Computed values

ordered Si0.5Ge0.5 [Pm]
functional: GGA-PBE
cell volume per atom: 22 Å³/atom

AuCu intermetallic [P-6m2]
functional: EAM (force field)
cell volume per atom: 14 Å³/atom
experimental value: AuCu (P4/mmm): volume 14.39 Å³/atom (diffraction)

GaAlSbBi [R3m]
functional: MACE-MPA-0 (machine-learned potential)
cell volume per atom: 32 Å³/atom

AlOCl [Pmmn]
functional: PET-OMat-S+D3(BJ) (machine-learned potential)
cell volume per atom: 15 Å³/atom
experimental value: volume 16.71 Å³/atom (diffraction)